Task: estimate the PBE+D3 result for LiOH (lithium hydroxide) (space group No. 129).
Answer: calculated smallest direct gap 4.253 eV

Experimentally, unstrained CeO2 (fluorite, Fm-3m) has a smallest direct gap of 3.37 eV (powder, diffuse reflectance).
Task: estimate the PBEsol result for ceria (CeO2) (+1.5% shear strain between [110] and [001]).
Answer: calculated smallest direct gap 1.985 eV

Task: estimate the r2SCAN+rVV10 result for Hf2TiO6 (space group P-3m1) (on the lattice of Hf2ZrO6).
Answer: calculated smallest direct gap 2.168 eV

Task: estimate the HSE06 result for MoWSe2Te2 (space group No. 156).
Answer: calculated smallest direct gap 1.684 eV

Task: estimate the r2SCANh result for yttrium scandium indium nitride (Y2ScInN4) (space group No. 47) (+4.5% shear strain between [100] and [010]).
Answer: calculated smallest direct gap 1.591 eV

Experimentally, In0.75Ga0.25P (P63mc) has a band gap of 1.6 eV (nanostructure, 10 K, photoluminescence assigned to band-to-band emission).
Q: What does RPBE give for In3GaP4 (space group P-43m) (-3% uniaxial strain along [111])?
A: The calculated smallest direct gap is 0.905 eV.

Task: estimate the LDA result for Mg2CdZn2O5 (space group R3m) (+2.25% biaxial strain in the (10-10) plane).
Answer: calculated smallest direct gap 0.432 eV

Task: estimate the PBEsol+D3 result for Mg4GeSiO8 (space group No. 156).
Answer: calculated smallest direct gap 3.903 eV

Q: What does LDA give for TiGeSiO6 (space group No. 3) (-3% uniaxial strain along [010], other dimensions held)?
A: The calculated smallest direct gap is 4.436 eV.

In experiments on unstrained Ga0.5In0.5P (alloy, F-43m), the band gap is 1.9 eV (298 K, direct, disordered, lattice-matched to GaAs, spectroscopic ellipsometry).
Task: estimate the GW (G0W0@PBE) result for CuAu-ordered InGaP2 (space group P-4m2) (+1.5% uniaxial strain along [110]).
Answer: calculated smallest direct gap 1.616 eV

Q: What does HSE06 give for Pb7S4Se3 (space group R3m)?
A: The calculated smallest direct gap is 0.709 eV.

Task: estimate the PBE+D3(BJ) result for Si2GeO6 (space group C2) (-1.5% uniaxial strain along [100]).
Answer: calculated smallest direct gap 4.818 eV